{"compound": "cubic Cs2NaAsBr6", "space_group": "Fm-3m, No. 225", "method": "r²SCAN+rVV10", "atomic volume [Å³ per atom]": 33}
{"compound": "triclinic Fe9O10", "space_group": "P-1, No. 2", "method": "r²SCAN+U", "atomic volume [Å³ per atom]": 10}
{"compound": "cubic Ti3Zn2O", "space_group": "P4132, No. 213", "method": "r²SCAN", "atomic volume [Å³ per atom]": 13}
{"compound": "orthorhombic Mg6Pd", "space_group": "Cmcm, No. 63", "method": "r²SCAN", "atomic volume [Å³ per atom]": 21}
{"compound": "Zn4Se3S", "space_group": "P-43m", "method": "r²SCAN+rVV10", "atomic volume [Å³ per atom]": 22}
{"compound": "rhombohedral Ba2AsBr", "space_group": "R-3m, No. 166", "method": "r²SCAN", "atomic volume [Å³ per atom]": 39}
{"compound": "rhombohedral SrPt(BO3)2", "space_group": "R-3, No. 148", "method": "r²SCAN", "atomic volume [Å³ per atom]": 12}
{"compound": "trigonal BaGaIO6", "space_group": "P312, No. 149", "method": "HSE", "atomic volume [Å³ per atom]": 15}
{"compound": "orthorhombic Tm3Pt", "space_group": "Pnma, No. 62", "system": "no spin", "method": "r²SCAN", "atomic volume [Å³ per atom]": 26}
{"compound": "tetragonal ThOSe", "space_group": "P4/nmm, No. 129", "method": "HSE06+D3", "atomic volume [Å³ per atom]": 18, "measured": "volume 18.88 Å³/atom (100 K, diffraction)"}
{"compound": "TiVO4", "space_group": "C2221", "method": "r²SCAN+U", "atomic volume [Å³ per atom]": 11}
{"compound": "monoclinic Sn3WO6", "space_group": "C2/c, No. 15", "method": "r²SCAN+rVV10", "atomic volume [Å³ per atom]": 16}
{"compound": "monoclinic ZnTeO4", "space_group": "P21/c, No. 14", "method": "r²SCAN+rVV10", "atomic volume [Å³ per atom]": 11}
{"compound": "monoclinic ZnBeSi2N4", "space_group": "Pc, No. 7", "method": "r²SCAN", "atomic volume [Å³ per atom]": 9}
{"compound": "AgCuHgSiSe4", "space_group": "I-4", "method": "r²SCAN", "atomic volume [Å³ per atom]": 24}
{"compound": "defect chalcopyrite Hg2SnSe4", "space_group": "I-4, No. 82", "method": "HSE", "atomic volume [Å³ per atom]": 29, "measured": "volume 27.55 Å³/atom (diffraction)"}
{"compound": "monoclinic Zn3Sb2O8", "space_group": "P21/c, No. 14", "method": "r²SCAN+rVV10", "atomic volume [Å³ per atom]": 13}
{"compound": "cubic HfZn", "space_group": "Pm-3m, No. 221", "method": "r²SCAN", "atomic volume [Å³ per atom]": 18}
{"compound": "monoclinic Cs3ErTe3", "space_group": "C2/m, No. 12", "method": "HSE", "atomic volume [Å³ per atom]": 54}
{"compound": "tetragonal Mn2AlSi", "space_group": "I4/mmm, No. 139", "method": "r²SCAN", "atomic volume [Å³ per atom]": 13}
{"compound": "C49 HfSi2", "space_group": "Cmcm, No. 63", "method": "r²SCAN", "atomic volume [Å³ per atom]": 16, "measured": "volume 16.23 Å³/atom (diffraction)"}
{"compound": "tetradymite (Bi2Te2S)", "method": "r²SCAN+rVV10", "atomic volume [Å³ per atom]": 32, "measured": "volume 32.48 Å³/atom (diffraction)"}
{"compound": "Hf2(PO4)2(SeO4)", "space_group": "Pc", "method": "r²SCAN+rVV10", "atomic volume [Å³ per atom]": 14}
{"compound": "tetragonal Cd2GeSe4", "space_group": "I-4, No. 82", "method": "r²SCAN+rVV10", "atomic volume [Å³ per atom]": 26}
{"compound": "monoclinic AgSn2Se3", "space_group": "C2/m, No. 12", "method": "r²SCAN+rVV10", "atomic volume [Å³ per atom]": 24}
{"compound": "orthorhombic Ce2OsSi3", "space_group": "Fmmm, No. 69", "method": "r²SCAN", "atomic volume [Å³ per atom]": 20}
{"compound": "Sr2Nb5O9", "space_group": "P4/mmm", "method": "r²SCAN", "atomic volume [Å³ per atom]": 13, "measured": "volume 12.90 Å³/atom (293 K, diffraction)"}
{"compound": "monoclinic Ba2(CN2)Br2", "space_group": "C2/m, No. 12", "method": "rev-vdW-DF2", "atomic volume [Å³ per atom]": 26}
{"compound": "monoclinic KAu3In4", "space_group": "C2/m, No. 12", "method": "r²SCAN", "atomic volume [Å³ per atom]": 24}
{"compound": "monoclinic Pr4GeSbTe2", "space_group": "P2/m, No. 10", "method": "r²SCAN+rVV10", "atomic volume [Å³ per atom]": 32}
{"compound": "tetragonal Nd3Te4", "space_group": "I4/mmm, No. 139", "method": "r²SCAN", "atomic volume [Å³ per atom]": 36, "measured": "Nd3Te4 (I-43d): volume 29.95 Å³/atom (diffraction)"}
{"compound": "monoclinic Sc6Sb5Se", "space_group": "C2/m, No. 12", "method": "r²SCAN", "atomic volume [Å³ per atom]": 25}